First-principles data

Compound  Symmetry  System  Theory  Remark  Result  lab value
La2 Mg2 P1 Sb2  I4/mmm  -  r2SCAN  -  density of states within about 0.2 eV of the Fermi level 0.348 states/eV per atom; shear modulus (Hill average) 36.60 GPa; Young's modulus (Hill average) 90.29 GPa; elastic constant C11 120.9 GPa; elastic constant C12 36.01 GPa; elastic constant C13 20.23 GPa  -
I1 Li1 O2  P4_2/ncm  -  PBEsol+D3  -  bulk modulus 55 GPa  -
Co4 Ga1  I4/m  (001)-plane biaxial strain: -2.4%  r2SCAN  -  density of states within about 0.2 eV of the Fermi level 0.647 states/eV per atom; spin polarisation near the Fermi level -53.45 %; largest spin moment on one atom 1.755 μB  -
Ca1 O6 Ta2  C2/m  -  SCAN  -  calculated band gap 4.74 eV  Ca1 O6 Ta2 (phase not stated): band gap 4.0 eV
NaLiZrF6  P312  on the lattice of NaLiTiF6  PBEsol  -  calculated smallest direct gap 7.013 eV  -
Cu4 Sn2 Sr1  I4/mcm  -  HISS  -  density of states within about 0.4 eV of the Fermi level 0.227 states/eV per atom  -
Cl3 Cs1 V1  P6_3/mmc  -  PBEsol+DMFT  -  largest lasting moment of a d shell in the paramagnet 2.914 μB; largest instantaneous moment of a d shell 3.005 μB  -
Cs2AgBiCl6 double perovskite  -  -  LDA  -  calculated smallest direct gap 2.572 eV  -
C4H10N2O4  P2_12_12_1  -  HSE06+D3  -  lattice constant a 5.600 Å; lattice constant b 9.542 Å; lattice constant c 11.65 Å; density 1.602 g/cm³; mean distance to the nearest neighbour 1.092 Å; shortest distance from H to its first shell of neighbours 0.975 Å  a = 5.593, b = 9.827, c = 11.808 Å (diffraction, on the paper's own axes)
Pb  Pm-3n  -  OFR2  -  volume 30.7 Å³/atom  Pb (Fm-3m): volume 30.32 Å³/atom (diffraction)
Br6 Mn1 Ti1  R-3  -  r2SCAN  -  volume 27.2 Å³/atom  -
P1 Pd5  C2/m  -  r2SCAN  -  bulk modulus 137 GPa  -
In3GaSe3S  Cm  +2% biaxial strain in the (100) plane  rev-vdW-DF2  -  energy relative to the unstrained cell 5.196 meV/atom; mean in-plane stress, positive in tension 1.463 GPa  -
Be2 Cd1 S3  Cc  -  PBEsol  -  volume 17.1 Å³/atom  -
Ag1 Pd5  C2/m  -  r2SCAN  -  density of states within about 0.2 eV of the Fermi level 1.581 states/eV per atom  -
BaSrNb4O12  P2/m  +1.2% biaxial strain in the (100) plane  BEEF-vdW  doubtful  hole mass (harmonic mean over directions) 1.859 m_e  -
Eu1 Pt1  P6_3/mmc  -  HSE06  -  volume 26.7 Å³/atom  -
Sr3Ta2O3S4  P63  -  r2SCAN  -  formation energy -2.40 eV/atom  -
Ta2SnSe4  Imm2  +1.2% biaxial strain in the (100) plane  SOGGA  -  density of states within about 0.2 eV of the Fermi level 0.383 states/eV per atom  -
C5 N1 Nb6  P-31m  -  PET-OMAD-S (machine-learned potential)  without LO-TO splitting  highest zone-center phonon 720 cm-1  -
SnGe3O8  C2/m  +2% uniaxial strain along [100]  PBEsol  -  hole mass (harmonic mean over directions) 1.473 m_e; energy relative to the unstrained cell 1.828 meV/atom; uniaxial stress, positive in tension 3.165 GPa  -
Se1 Y1  Fm-3m  in the unit cell of YS  PBEsol  -  elastic constant C44 15.50 GPa; Poisson's ratio (Hill average) 0.343  -
Ge1 S1 Se9 Sn4  Cm  -  r²SCAN+D3(BJ)  -  lattice constant a 23.10 Å; lattice constant b 3.766 Å; lattice constant c 9.003 Å; density 5.644 g/cm³; mean distance to the nearest neighbour 2.635 Å; β of the conventional cell 104.2 °  -
MnFe3Pd3Ni  Pmm2  at 2 GPa  r2SCAN  -  calculated band gap 0.00 eV  -
Cr1 S2  Fmm2  -  LDA (VWN)  -  calculated smallest direct gap 0.945 eV  -
Bi3 La6 P1 Se2  C2/m  -  MACE-MPA-0 (machine-learned potential)  -  lowest optical phonon at the zone centre (negative if imaginary) 43.98 cm⁻¹  -
Br2 Cl4 Ge3  P-3m1  in the unit cell of Sn3Cl4Br2  rev-vdW-DF2  -  electron effective mass 0.63 m_e  -
Ni1 Pd2 Ru1 Si4  Pm  -1% [010] uniaxial strain  r2SCAN  -  volume 13.6 Å³/atom  -
CdSnO3  R-3c  -  r2SCAN  -  lattice constant a 5.570 Å; lattice constant c 13.84 Å; density 7.479 g/cm³; mean distance to the nearest neighbour 2.091 Å; shortest distance from Sn to its first shell of neighbours 2.066 Å; longest distance from Sn to its first shell of neighbours 2.066 Å  CdSnO3 (perovskite type, Pnma): density 7.615 g/cm³ (X-ray cell volume)
As2 Na5 Rb1  Immm  (010)-plane biaxial strain: +1%  PBE0  -  calculated band gap 0.88 eV  -
Co3CuInBi  P3m1  -  r2SCAN  -  density of states within about 0.2 eV of the Fermi level 0.728 states/eV per atom; spin polarisation near the Fermi level -42.29 %; largest spin moment on one atom 1.137 μB  -
Al1 Ba2 P2  Cmc2_1  in the unit cell of Ba2InP2  HSE06  doubtful  density of states within about 0.2 eV of the Fermi level 0.236 states/eV per atom  -